Calculated properties

According to DFT-PBE, sanmartinite (ZnWO4) has a lattice constant a of 4.738 Å, a lattice constant b of 5.819 Å and a lattice constant c of 4.979 Å. When it is measured, a = 4.684, b = 5.71, c = 4.922 Å (monoclinic wolframite, powder, diffraction, on the paper's own axes).
According to DFT-r2SCAN, YbSi (Cmcm) has a lattice constant a of 4.492 Å, a lattice constant b of 10.54 Å, a lattice constant c of 3.869 Å, a density of 7.295 g/cm³, a mean distance to the nearest neighbour of 2.738 Å and a shortest distance between two atoms of 2.425 Å. When it is measured, a = 4.19, c = 3.77 Å (on the paper's own axes) and the density is 8.169 g/cm³ (X-ray).
According to PBE+D3(BJ), the point defect As(S) (site 1 of 4) in HfSSe (Pm, no. 6) (25% As doping) has a lattice constant a of 6.335 Å, a lattice constant b of 3.627 Å, a lattice constant c of 11.79 Å, a mean distance from the doped site to its 3 nearest neighbours of 2.720 Å and a change in volume per atom of -1.479 %.
At the DFT-r2SCAN level, the point defect Bi(In) in bcc In (1 out of 32) shows a lattice constant a of 3.778 Å, a mean distance from the doped site to its 8 nearest neighbours of 3.300 Å and a change in volume per atom of 1.048 %.
According to DFT-r2SCAN, the point defect P(Se) (3-fold site) in Nb4VSe8 (P63/mmc, no. 194) (1 out of 16) has a lattice constant a of 6.983 Å, a lattice constant c of 12.77 Å, a mean distance from the doped site to its 3 nearest neighbours of 2.430 Å and a change in volume per atom of -0.119 %.
According to DFT-PBEsol, the point defect Zn(Fe) (site 3 of 4) in Fe7Co4Ni3 (P4/mmm, no. 123) (7.14% Zn doping) has a lattice constant a of 2.851 Å, a lattice constant c of 19.00 Å, a mean distance from the doped site to its 14 nearest neighbours of 2.604 Å and a change in volume per atom of 0.298 %.
According to DFT-PBE, ordered Sn0.25Si0.25Ge0.5 (Pm, no. 6) has a lattice constant a of 7.241 Å, a lattice constant b of 4.173 Å, a lattice constant c of 10.24 Å and a β of the conventional cell of 90.07 °.
According to DFT-r2SCAN, a vanadium-for-Sn substitution (site 1 of 3) in Sn3Ge2SiN8 (Pm, no. 6) (16.7% V doping) has a lattice constant a of 8.347 Å, a lattice constant b of 3.192 Å, a lattice constant c of 8.368 Å, a mean distance from the doped site to its 4 nearest neighbours of 1.865 Å and a change in volume per atom of -1.938 %.
At the DFT-PBE level, the point defect Se(F) in H4AsF (P63mc, no. 186) (1 out of 6) shows a lattice constant a of 6.436 Å, a lattice constant c of 9.950 Å, a mean distance from the doped site to its nearest neighbour of 1.495 Å and a change in volume per atom of 8.158 %.
According to DFT-PBEsol, the point defect As(Te) in InAlCTe (R3m, no. 160) (25% As doping) has a lattice constant a of 3.817 Å, a lattice constant c of 20.23 Å, a mean distance from the doped site to its 3 nearest neighbours of 2.442 Å and a change in volume per atom of -3.720 %.
At the DFT-PBE level, Al substituting for Fe in LaFe4P12 (Im-3) (25% Al) shows a lattice constant a of 7.948 Å, a mean distance from the doped site to its 6 nearest neighbours of 2.472 Å and a change in volume per atom of 4.859 %.
According to rVV10, Bi4Se3Te3 (Cm) has a lattice constant a of 7.545 Å, a lattice constant b of 4.355 Å and a lattice constant c of 20.21 Å.
According to r²SCAN+D3(BJ), the point defect Hg(Ga) (site 2 of 8) in ordered GaSe0.75S0.25 (P3m1, no. 156) (4.17% Hg doping) has a lattice constant a of 3.731 Å, a lattice constant c of 31.46 Å, a mean distance from the doped site to its 4 nearest neighbours of 2.613 Å and a change in volume per atom of -0.090 %.
According to DFT-PBE, WMo2AlN4 (P1, no. 1) has a lattice constant a of 3.090 Å, a lattice constant b of 5.844 Å and a lattice constant c of 6.350 Å.
At the DFT-PBE level, B2 FeRh shows a lattice constant a of 3.006 Å, a density of 9.708 g/cm³, a mean distance to the nearest neighbour of 2.603 Å and a shortest distance between two atoms of 2.603 Å. Measurements on it find a = 2.99 Å (B2 (CsCl-type)).
According to DFT-PBE, Ga5AlSb6 (Cm, no. 8) has a lattice constant a of 22.82 Å, a lattice constant b of 4.405 Å, a lattice constant c of 7.610 Å, a density of 5.091 g/cm³, a mean distance to the nearest neighbour of 2.691 Å and a β of the conventional cell of 109.4 °.